| Formula | Space group | Case | Theory | Atomic volume [Å^3/atom] | measured |
|---|---|---|---|---|---|
| Ba2Pd4AuSb3 (barium palladium gold antimonide) | No. 115 | - | r²SCAN+SOC | 23.9 | - |
| rock-salt barium sulphide | No. 225 | - | DFT-r2SCAN | 33.2 | volume 32.58 Å³/atom (diffraction) |
| In2Ga5P7 (indium gallium phosphide) | No. 160 | - | GFN1-xTB (tight binding) | 23.3 | - |
| ordered ZnSe0.5S0.5 | No. 115 | - | DFT-HSE06 | 21.5 | - |
| Ti | R-3m | - | SevenNet-0 (machine-learned potential) | 17.4 | Ti (P63/mmc): volume 17.66 Å³/atom (diffraction) |
| Sn6S2SeTe3 | No. 12 | - | DFT-r2SCAN | 28.6 | - |
| Ca3Ag2Sn2As4 (calcium silver tin arsenide) | No. 164 | -0.5% (0001) biaxial strain | rev-vdW-DF2 | 25.0 | - |
| PbMgSe2 | R-3m | P-1 order with 50% unlike pairs | DFT-PBEsol | 24.3 | - |
| MgTcF6 (magnesium technetium fluoride) | No. 148 | under 10 GPa pressure | PET-MAD-S 1.6 (machine-learned potential) | 10.4 | - |
| W3NbSSe7 | No. 156 | - | r²SCAN+D3(BJ) | 20.5 | - |
| PbBaAsCl | No. 25 | - | rVV10 | 33.2 | - |
| In4GaScN6 | P3 | - | AM05 | 14.8 | - |
| SrHg4Ge3 (strontium mercury germanide) | No. 123 | - | DFT-PBEsol | 23.7 | - |
| HfTa2C (hafnium tantalum carbide) | No. 65 | ε_[100] = +1%, uniaxial | SG4 | 15.8 | - |
| ScNi4Zn intermetallic | No. 216 | -0.75% (001) biaxial strain | DFT-PBEsol | 12.2 | - |
| SrIr3In2 | P6/mmm | - | DFT-r2SCAN | 20.3 | - |